First-principles data

Within HSE06@PBE, hexagonal GeSb4Te7 (P-3m1) (remark: doubtful: the step to a band edge, which was taken from another method's bands, may not hold here) is found to have a calculated band-gap energy of 0.24 eV. When GeSb4Te7 (amorphous) is measured, the optical gap is 0.5 eV (film, optical transmission).
CuO (P4₂/mmc, tetragonal) was studied in PW91, where its N(E) within ~0.2 eV of E_F equals 0.570 states/eV per atom and its Fermi-surface average of v_F equals 2.858 10⁵ m/s.
Within PBE+D3(BJ), ZrCl₄ (C2/c, monoclinic) is found to have a volumetric mass density of 2.804 g/cm3, a mean nearest-neighbor separation of 2.397 Å, a c-axis lattice parameter of 6.253 Å, an angle between the a and c axes of the conventional cell of 90.27 deg and a mean bond length between the Zr site and its 6 nearest neighbours of 2.502 Å. When ZrCl4 (P2/c) is measured, the density is 2.78 g/cm³ (single crystal, X-ray density, X-ray diffraction).
AgAl (Pmmn, orthorhombic) was studied in PET-MAD-S 1.6 (machine-learned potential), where its atomic volume equals 16.4 Å^3/atom. In the lab, AgAl (R-3m) shows a volume of 17.18 Å³/atom (diffraction).
Within EAM (force field), TiWAl6 (C2/m) (+3% uniaxial strain along [010], other dimensions held) (remark: doubtful: it relaxed to a cell whose proportions differ from the given one's by over 8%) is found to have a ΔE vs. the undeformed cell of 3.892 meV per atom and a uniaxial stress (+ tensile, − compressive) of 2.068 GPa.
Ca₃CS (Pm3̄m, cubic) was studied in rSCAN (remark: without LO-TO splitting), where its highest Γ-point phonon frequency equals 402 1/cm.
VP₂O₇ (P2₁, monoclinic) (+2.4% equibiaxial strain in (100)) was studied in DFT-HSE06, where its highest spin magnetic moment among all atomic sites equals 0.815 μ_B.
Within PBE+D3(BJ), WMo₃S₆Se₂ (Cm, monoclinic) (pressure: 1.5 GPa) is found to have an atomic volume of 17.5 Å^3/atom.
Within DFT-PBE, ScCd4 (I4/m) is found to have a density of states at the Fermi level of 0.507 states/eV per atom.
Within DFT-PBEsol, MgCdSn₂O₆ (R3, rhombohedral) (-1% equibiaxial strain in (0001)) is found to have a CBM effective mass of 0.23 m0.
A two-dimensional crystal of WTeSe was studied in DFT-HSE06, where its calculated band-gap energy equals 1.69 eV.
paraelectric LiNbO₃ (R3̄c, rhombohedral) (pressure: 2.5 GPa) was studied in HSE06@PBE, where its calculated band-gap energy equals 4.58 eV. In experiments on LiNbO3 (phase not stated) at ambient pressure, the band gap is 4.19 eV (6 K, indirect, optical absorption).
Ta4Nb3C7 (R3m) (-1% biaxial strain in the (0001) plane) was studied in DFT-PBEsol, where its strain component in the direction normal to (0001) equals 0.731 %.
Within DFT-PBEsol, Mo₂NbCN₂ (Pm, monoclinic) is found to have an enthalpy of formation of -0.58 eV per atom.
WMoS2Se2 (P-6m2) (-0.5% uniaxial strain along [1-100]) was studied in r²SCAN+D3(BJ), where its average lateral strain equals 0.087 %.
In₃P₂Sb (I4̄m2, tetragonal) was studied in DFT-PBEsol, where its enthalpy of formation equals -0.12 eV per atom.